Calculated properties

Within PET-OMat-S (machine-learned potential), hexagonal Mn3Ge (P63/mmc) ((11-20)-plane biaxial strain: +1.2%) is found to have a cell volume per atom of 11.9 A^3/atom.
Within HSE, HgIn4Sb4S (R3m) (uniaxial [1-100] strain of -1%) is found to have a cell volume per atom of 33.3 A^3/atom.
Sn3TiS7Te (P3m1) was studied in rVV10, where its cell volume per atom equals 23.8 A^3/atom.
SrCa3Pt6Cu2 (R3m) was studied in PET-OMat-S (machine-learned potential), where its cell volume per atom equals 18.8 A^3/atom.
RhPdNi2Ge2 (P4mm) was studied in GGA-PBEsol, where its cell volume per atom equals 13.0 A^3/atom.
Within GGA-PBEsol, CdZn3Te3Se (Pmm2) is found to have a cell volume per atom of 27.8 A^3/atom.
Within r²SCAN+D3(BJ), tetragonal BiOI (P4/nmm) is found to have a cell volume per atom of 24.6 A^3/atom. Experimentally, it has a volume of 24.34 Å³/atom (295 K, diffraction).
Within SCAN+rVV10, Zr3Ga (Pmmn) is found to have a cell volume per atom of 20.5 A^3/atom.
Within PET-OMat-S+D3(BJ) (machine-learned potential), LuScIn2N4 (R-3m) is found to have a cell volume per atom of 12.4 A^3/atom.
Within GGA-PBEsol, SnGe6Si (P3m1) is found to have a cell volume per atom of 23.8 A^3/atom.
IrGe (Pnma) was studied in GGA-PBEsol, where its cell volume per atom equals 15.5 A^3/atom. In the lab, it shows a volume of 15.37 Å³/atom (diffraction).
Within HSE, HfNbSnC (P-3m1) is found to have a cell volume per atom of 16.5 A^3/atom.